## tetragonal CoIrTi4 (space group P4/mmm, #123)
r2SCAN results
DOS near EF (about ±0.2 eV): 0.582 states/eV per atom
spin polarisation in the vicinity of the Fermi level: 3.55 %
maximum site-projected spin moment: 1.227 μ_B

## monoclinic CHf4N3 (space group C2/m, #12), neutral vacant hafnium site (site 4 of 4), vs. pure elements, 48 atoms/cell
PET-OMAD-S (machine-learned potential) results
formation enthalpy: 5.81 eV

## rhombohedral Bi2InTe4 (space group R-3m, #166), neutral interstitial bismuth, supercell size: 28 atoms
MS-B86bl results
DOS near EF (about ±0.4 eV): 0.262 states/eV per atom

## CrTi2ZrN4 (space group P4/mmm), neutral N vacancy (next to 4 Ti and 2 Zr), 32-atom cell
PBEsol results
DOS near EF (about ±0.4 eV): 0.420 states/eV per atom
spin polarisation in the vicinity of the Fermi level: 5.54 %
maximum site-projected spin moment: 2.327 μ_B

## Nb2W5C2N5 (space group P-6m2)
LDA results
remark: doubtful: it includes the strain energy of another functional's geometry
ΔEf: -0.80 eV atom⁻¹

## 1T-TiSe2 (space group P-3m1), Ir substituting for Ti, 1 in 9
rVV10 results
DOS near EF (about ±0.4 eV): 0.291 states/eV per atom

## tetragonal Ag8Al (space group I4/mmm, #139)
PET-OMAD-S (machine-learned potential) results
cell volume per atom: 16.4 Å3/atom

## rhombohedral CdHg2S5Zn2 (space group R3m, #160)
Stillinger-Weber (force field) results
wavenumber of the lowest-lying optical phonon at the Brillouin zone centre (negative if imaginary): 38.78 cm⁻¹

## orthorhombic Ag2AlSc2 (space group Cmmm, #65)
vdW-DF3-opt1 results
DOS near EF (about ±0.2 eV): 0.871 states/eV per atom

## rhombohedral O32Pb2Ta15 (space group R-3, #148)
HSE06 results
cell volume per atom: 12.8 Å3/atom

## monoclinic Bi3La6SbTe2 (space group C2/m, #12), neutral vacant lanthanum site (next to 3 Bi and 3 Te), supercell size: 36 atoms
r2SCAN results
DOS near EF (about ±0.4 eV): 0.268 states/eV per atom

## tetragonal Ge3Nb4Ti (space group I4/mcm, #140)
MS1 results
computed energy band gap: 0.00 eV

## α-UO3 (space group P-3m1), (10-10) surface, 13.0 Å film
N12-SX results
remark: doubtful: the step to a band edge, which was taken from another method's bands, may not hold here
computed energy band gap: 3.67 eV
lab value: UO3 (P-3m1): band gap = 2.26 eV (film, UV-vis spectroscopy)

## Mg2PdO4 (space group Imma), Be substituting for Mg (6-fold site), 1 in 16
r2SCAN results
substitutional energy: 1.45 eV

## orthorhombic Al2GaInP3Sb (space group Amm2, #38)
GFN1-xTB (tight binding) results
K0: 72 GPa

## BaAs2P (space group C2/m), (001) surface, 13.5 Å film
HSEsol results
computed energy band gap: 0.95 eV

## orthorhombic Al4Pt2TiW (space group Pmm2, #25), neutral platinum-on-aluminum antisite defect (site 4 of 4), vs. pure elements, 32 atoms/cell
OFR2 results
remark: doubtful: it includes the strain energy of another functional's geometry
formation enthalpy: 0.52 eV

## hexagonal In4Pd2Sc3 (space group P-6, #174)
r2SCAN results
DOS near EF (about ±0.4 eV): 0.388 states/eV per atom

## Ba5Pt2In (space group Fmmm), Ge substituting for In, 1 in 4
PBEsol results
DOS near EF (about ±0.4 eV): 0.735 states/eV per atom

## Sr2SnO4 (space group P42/ncm)
SevenNet-l3i5+D3(BJ) (machine-learned potential) results
ΔEf: -2.52 eV atom⁻¹

## Be4Sn4P4BiSb3 (space group P1)
HSE06 results
computed energy band gap: 0.57 eV

## tetragonal O4SbV (space group I4_1md, #109), neutral vanadium-on-antimony antisite defect, supercell size: 24 atoms
r2SCAN results
computed largest energy gap near the Fermi level: 0.221 eV
computed energy of the lowest unoccupied state relative to the highest occupied state: 0.000 eV

## Ta15Ru (space group Pm-3m), neutral Ru-on-Ta antisite (site 4 of 4), 32-atom cell
r2SCAN results
DOS near EF (about ±0.4 eV): 1.047 states/eV per atom

## triclinic BrCl5LiNaPb2 (space group P1, #1)
PBEsol results
mixing energy relative to LiNaPb2Cl6 and LiNaPb2Br6 in the R3 structure: 0.085 meV atom⁻¹
hole effective mass (harmonic mean over directions): 1.870 m0

## orthorhombic In3SbTe2 (space group Immm, #71), (100) face, 4.3 Å thick film
r2SCAN results
remark: doubtful
DOS near EF (about ±0.2 eV): 0.501 states/eV per atom

## hexagonal Cu2MgSr (space group P6_3/mmc, #194), neutral carbon interstitial, supercell size: 32 atoms
HSEsol results
DOS near EF (about ±0.4 eV): 0.394 states/eV per atom

## monoclinic SSe7Ta2W2 (space group Pm, #6), neutral vacant selenium site (site 7 of 7), vs. pure elements, 24 atoms/cell
PET-OMat-S (machine-learned potential) results
remark: doubtful: it includes the strain energy of another functional's geometry
formation enthalpy: 3.31 eV

## hexagonal Ni3Sn, (10-10) face, 4.5 Å thick film
r2SCAN results
E_vac − EF: 4.61 eV

## trigonal PTe2Y3 (space group P-3m1, #164)
HSE06 results
computed energy band gap: 0.00 eV

## Ta3Cu2 (space group I4/mmm)
EAM (force field) results
elastic constant C44: 66.96 GPa
ν (Hill average): 0.349

## tetragonal HgMgTe2 (space group I-42d, #122), tellurium-site chlorine, 1/20 substitution
HSE06 results
computed largest energy gap near the Fermi level: 1.540 eV
computed energy of the lowest unoccupied state relative to the highest occupied state: 0.000 eV

## NaN3 (space group R-3m), (10-10) surface, 8.4 Å film
rev-vdW-DF2 results
remark: doubtful: it includes the strain energy of another functional's geometry
surface energy per unit area: 0.52 J m-2